Calculated properties

With r2SCAN, we obtain for PbGeSnSSe2 (space group Amm2, #38) a formation energy of -0.37 eV/atom.

With r2SCAN, we obtain for HfPtPdAg (space group I-4m2, #119) a formation energy of -0.72 eV/atom.

Calculations on ZrTi2NbN4 (space group P4/mmm, #123) with PBEsol+DMFT yield a largest lasting moment of a d shell in the paramagnet of 0.105 μB, a largest instantaneous moment of a d shell of 1.595 μB and a mass enhancement of the quasiparticles of 1.162.

Calculations on InAl2N3 (space group P3m1, #156) ((10-10) in-plane biaxial strain of +2.25%) with HSE06 yield a calculated band gap of 1.87 eV.

Calculations on TiAsPO6F2 (space group P3m1) with SevenNet-l3i5+D3(BJ) (machine-learned potential) yield a highest zone-centre vibration of the computed cell of 1070 cm⁻¹.

Calculations on trititanium aluminide (space group Fmmm, #69) with r2SCAN yield a volume of 16.6 Å³/atom. When Ti3Al (P63/mmc) is measured, the volume is 16.72 Å³/atom (300 K, diffraction).

Calculations on LuScN2 (space group R3m, #160) with PBEsol yield a formation energy of -1.98 eV/atom.

With PBEsol, we obtain for ZrHfNb2N4 (space group P3m1, #156) (remark: without LO-TO splitting) a highest zone-center phonon of 656 cm-1.

With HSE03, we obtain for ZrMoSe3Te (space group P3m1) (+1% biaxial strain in the (0001) plane) a calculated band gap of 0.00 eV.

With r2SCAN, we obtain for Al3B2As5 (space group Imm2, #44) ((100) in-plane biaxial strain of -1.5%) an energy relative to the unstrained cell of 6.222 meV/atom and a mean in-plane stress, positive in tension of -3.566 GPa.

With AM05, we obtain for Cd2SiGeP2Bi2 (space group C2) an energy of mixing from CdGePBi and CdSiPBi in the I212121 structure of -1.312 meV/atom.

With SOGGA11, we obtain for In5PAs4 (space group I-4m2) a bulk modulus of 57 GPa.

Calculations on Zr2As (space group P-62m, #189) with optB88-vdW yield a density of states within about 0.2 eV of the Fermi level of 0.886 states/eV per atom.

With PET-OMAD-S (machine-learned potential), we obtain for Ru2GaAl (space group P4/mmm, #123) a shear modulus (Hill average) of 94.93 GPa, a Young's modulus (Hill average) of 247.0 GPa, an elastic constant C11 of 299.1 GPa, an elastic constant C12 of 160.3 GPa, an elastic constant C13 of 161.4 GPa and an elastic constant C33 of 297.3 GPa.

With HSE06, we obtain for ZrTiPt2Cu2In2 (space group P-4m2, #115) (remark: without LO-TO splitting) a highest zone-center phonon of 230 cm-1.

Calculations on KLi2SbSe4 (space group I-42m, #121) with mBEEF yield a calculated band gap of 2.02 eV.

With HSE06, we obtain for PbZn3Se2Te2 (space group R3m, #160) a calculated smallest direct gap of 1.489 eV and a hole mass (harmonic mean over directions) of 0.408 m_e.

With PBEsol, we obtain for Hf2MoPd (space group P4/mmm, #123) a resistivity at 300 K of 17.0 μΩ cm.

With PBEsol, we obtain for CaYAgIn (space group F-43m, #216) (remark: doubtful: two programs disagree under PBEsol) an electron-phonon coupling constant λ of 0.505.

Calculations on LiCa2AsO (space group P4/mmm, #123) (using the LiCa2PO cell parameters) with HSE06 yield a calculated band gap of 0.95 eV.

Calculations on cadmium indium selenide (space group P-42m, #111) with TASK yield a calculated band gap of 2.09 eV. In experiments on CdIn2Se4 (P-42m), the band gap is 1.55 eV (α, indirect, photoconductivity).

With rigid-ion Morse (force field), we obtain for ZrGeO4 (space group I41/a) (+0.8% biaxial strain in the (100) plane) an energy relative to the unstrained cell of 1.835 meV/atom and a mean in-plane stress, positive in tension of 3.410 GPa.

With vdW-DF-C09, we obtain for LiVO2 (space group R-3m) a volume of 8.3 Å³/atom.

Calculations on Ir3Ge (space group I4/mcm, #140) with MS1 yield a formation energy of -0.10 eV/atom.

With HSE06, we obtain for LiBaSeH (space group P4/nmm, #129) a calculated band gap of 2.87 eV.

With PBEsol, we obtain for RuCuBi2O6 (space group R3) (remark: not the ground state) a transverse speed of sound in a polycrystal of 1.740 km/s and an elastic Debye temperature of 246.8 K.

Calculations on Sr3Ca5As4 (space group C2, #5) (strained +3.38% in shear between [010] and [001]) with MACE-MPA-0+D3(BJ) (machine-learned potential) (remark: without LO-TO splitting) yield a highest zone-center phonon of 205 cm-1.

Calculations on KSnH (space group Ama2, #40) with PET-OMAD-S (machine-learned potential) yield a bulk modulus of 15 GPa.

With optB88-vdW, we obtain for TaW2MoAs4 (space group Amm2, #38) a volume of 17.0 Å³/atom.

With SevenNet-0 (machine-learned potential), we obtain for Sc2TiRuAl2 (space group I4mm, #107) (remark: doubtful: it relaxed to a cell whose proportions differ from the given one's by over 8%) a formation energy of -0.55 eV/atom.

With r2SCAN, we obtain for AlGa3O6 (space group Cm, #8) a shear modulus (Hill average) of 86.33 GPa, a Young's modulus (Hill average) of 224.4 GPa, a highest zone-centre vibration of the computed cell of 785.1 cm⁻¹, an energy of mixing from Ga2O3 and Al2O3 in the C2/m structure of 12.40 meV/atom, a Poisson's ratio (Hill average) of 0.300 and a longitudinal speed of sound in a polycrystal of 7.521 km/s.

With r2SCAN, we obtain for indium(II) sulfide (space group Pnnm, #58) ((100) in-plane biaxial strain of -2.4%) a longest distance from S to its first shell of neighbours of 2.537 Å and a strain normal to the (100) plane of 4.946 %.